ordered AlSe0.5S0.5 in P-6m2, hexagonal ((0001)-plane biaxial strain: +1.6%) was studied in GW (G0W0 from PBE), where its computed lowest direct bandgap equals 3.157 eV.

Within PET-OMat-S (machine-learned potential), ordered KTa0.5Nb0.5O3 in R3m, rhombohedral ((0001)-plane biaxial strain: -2.25%) is found to have a strain energy of 12.27 meV per atom and a ⟨σ∥⟩ (tension positive) of -6.807 GPa.

ordered LiTa0.5Nb0.5O3 in R-3, rhombohedral ((0001)-plane biaxial strain: -1%) was studied in PBEsol, where its average volume per atom equals 10.4 Å3/atom.

PtNiCu2 in C2/m, monoclinic ((010)-plane biaxial strain: +3%, cell clamped out of plane) was studied in PBE, where its mean distance to the closest neighbouring atom equals 2.624 Å, its smallest first-neighbour distance of nickel equals 2.629 Å and its largest Ni–ligand distance in the first coordination shell equals 2.709 Å.

w-BN (-1.2% [1-100] uniaxial strain) was studied in GLLB-SC, where its reciprocal of the direction-averaged inverse hole effective mass equals 0.496 mₑ.

Within AM05, CsCl-type TiCu (remark: doubtful) is found to have an average volume per atom of 13.8 Å3/atom. When TiCu (P4/mmm) is measured, the volume is 14.08 Å³/atom (diffraction).

Within LDA, HfS2 in Pca21 is found to have an E − E(P42/nmc) of -148.8 meV per atom.

YSeH in P-6m2, hexagonal (-2.4% [11-20] uniaxial strain) was studied in LDA, where its softest optical mode frequency at q = 0 (negative if unstable) equals 196.4 1/cm.

KMn8O13 in R-3, rhombohedral was studied in PBE+U, where its formation enthalpy equals -1.95 eV atom⁻¹.

ordered YGa0.5In0.5N2 in I-4m2, tetragonal was studied in MS2, where its average electron effective mass equals 0.22 mₑ.

Within LDA, HfGeSi in Fdd2, orthorhombic is found to have a D(E) averaged from about 0.2 eV below to about 0.2 eV above EF of 0.336 states/eV per atom.

ZnSnN2 in P3m1, trigonal was studied in MACE-MPA-0 (machine-learned potential), where its formation enthalpy equals 0.09 eV atom⁻¹.

Cs2MnTe2 in Ibam, orthorhombic (-4.5% [010] uniaxial strain) was studied in PBEsol+U, where its highest spin magnetic moment among all atomic sites equals 4.538 μB.

Within SevenNet-0 (machine-learned potential), 2H-BaMnO3 in P63/mmc, hexagonal ((10-10)-plane biaxial strain: +1%) (remark: not the ground state) is found to have an average volume per atom of 14.6 Å3/atom. Experimentally, unstrained BaMnO3 (P63/mmc) has a volume of 13.54 Å³/atom (diffraction).

ordered Ta0.4Nb0.6As in C2/m, monoclinic (at 6 gigapascals) was studied in PBEsol, where its average volume per atom equals 17.5 Å3/atom.

HgMg2SeTe2 in I-4m2 was studied in PBEsol+D3(BJ), where its elastic modulus C13 equals 39.71 GPa, its elastic modulus C33 equals 43.79 GPa, its elastic modulus C44 equals 15.59 GPa, its Poisson's ratio (Voigt–Reuss–Hill average) equals 0.384, its vL (polycrystal) equals 3.341 km/s and its polycrystalline transverse sound velocity equals 1.449 km/s.

Within PW91, MnHgSSe in R3m, rhombohedral (remark: not the ground state) is found to have a formation enthalpy of -0.48 eV atom⁻¹.

In3As2Sb in Imm2, orthorhombic was studied in PBE, where its a-axis length equals 4.485 Å, its cell length b equals 13.45 Å, its unit-cell edge length c equals 6.329 Å, its ρ equals 5.359 g cm⁻³ and its mean distance to the closest neighbouring atom equals 2.709 Å.

Mg6SSe3Te2 in P3m1, trigonal was studied in PBEsol, where its computed band gap Eg equals 1.50 eV.

WMo in I41/amd was studied in vdW-DF2, where its average volume per atom equals 16.9 Å3/atom.

CoNiSi4 in R-3m, rhombohedral ((10-10)-plane biaxial strain: -2%) was studied in PBEsol, where its average volume per atom equals 12.4 Å3/atom.

Ti2TaAl3 in Pmmm, orthorhombic ((100)-plane biaxial strain: +3%, cell clamped out of plane) was studied in PBEsol, where its computed band gap Eg equals 0.00 eV.

Within PBEsol, ordered Hf0.25Ti0.75O2 in C2/m, monoclinic is found to have a computed lowest direct bandgap of 1.937 eV.

Cs2YAgCl6 in P4/mmm (P4/mmm order with 33% unlike pairs) was studied in PET-OMat-S+D3(BJ) (machine-learned potential), where its average volume per atom equals 31.7 Å3/atom.

Within r²SCAN, Al2SbBi in R3m is found to have an average volume per atom of 30.7 Å3/atom.

Within GW (G0W0 from PBE), Mg3S2Se in P3m1, trigonal is found to have a computed band gap Eg of 4.50 eV.

fcc Cs was studied in rSCAN (remark: doubtful: it includes the strain energy of another functional's geometry), where its ΔE vs. BCC equals 0.36 meV per atom.

Within PBE, Zr3Si5C8 in P3m1, trigonal (-1% [0001] uniaxial strain) is found to have a softest optical mode frequency at q = 0 (negative if unstable) of -25.56 1/cm.

Within r²SCAN+D3(BJ), Cu2SeBr2 in Pmmm, orthorhombic is found to have an average volume per atom of 26.4 Å3/atom.

Within r²SCAN, Pb2NiWO6 in Fm-3m is found to have a ρ of 9.966 g cm⁻³, a mean distance to the closest neighbouring atom of 2.115 Å, an a-axis length of 7.947 Å and a ⟨dNN⟩ (Pb site, 12-fold coordination) of 2.810 Å. In the lab, it shows a = 7.977 Å (cubic perovskite, 298 K, synthesised at high pressure, X-ray powder diffraction).

Within MACE-MPA-0 (machine-learned potential), Li2PbWO6 in P4/m is found to have an average volume per atom of 12.6 Å3/atom.

SrMgBr4 in P4/mmm was studied in PBE, where its average electron effective mass equals 0.32 mₑ.